## WMoS₂Te₂ in P6̄m2, #187
LDA results
remark: doubtful
c44: 22.99 GPa
Poisson's ratio from the Hill-averaged bulk and shear moduli: 0.189

## HfP₂S₆ in Fdd2, #43, +1% isotropic strain within the (001) plane
TPSS results
calculated E_g^dir: 2.511 eV

## LiCH3S3 in Pna21
PBE+D3(BJ) results
calculated E_g^dir: 2.447 eV

## Ga₂PAs in P3m1, #156
GW (G0W0@PBE) results
calculated bandgap: 1.57 eV
experiment: Ga2PAs (alloy, F-43m): band gap = 2.0 eV (300 K)

## Hf2TiO6 in P-3m1
GGA-PBEsol results
atomic volume: 10.2 Å³ per atom

## AgGaC in F-43m
PET-OMAD-S (machine-learned potential) results
atomic volume: 13.5 Å³ per atom

## KNaNiF₄ in I4mm, #107
GGA-PBEsol results
atomic volume: 13.7 Å³ per atom

## tetragonal LaOCl in P4/nmm, +1.5% biaxial strain in the (100) plane
GGA-PBE results
c-axis length: 7.091 angstrom
theoretical density: 5.206 g cm⁻³
⟨d_NN⟩: 2.665 angstrom
minimum first-shell distance around O: 2.378 angstrom
longest O–neighbour distance in the first coordination sphere: 2.422 angstrom
strain perpendicular to the (100) plane: -1.042 %
experiment: unstrained LaOCl (P4/nmm): density = 5.41 g/cm³; unstrained LaOCl (PbFCl type, P4/nmm): a = 4.11, c = 6.86 Å

## RuNi₃CuAl₅ in P4mm, #99
LDA results
remark: doubtful: it includes the strain energy of another functional's geometry
formation enthalpy: -0.60 eV atom⁻¹

## TiSi₄C₅ in R3m, #160, under 4 GPa pressure
LDA results
relative volume change: -1.755 %

## GeSiO₄ in Cmmm, #65, +1.5% isotropic strain within the (001) plane
GW (G0W0@PBE) results
calculated E_g^dir: 5.311 eV

## InGa3P2Sb2 in R3m, on the lattice of InAl3P2Sb2
r²SCAN results
calculated bandgap: 0.00 eV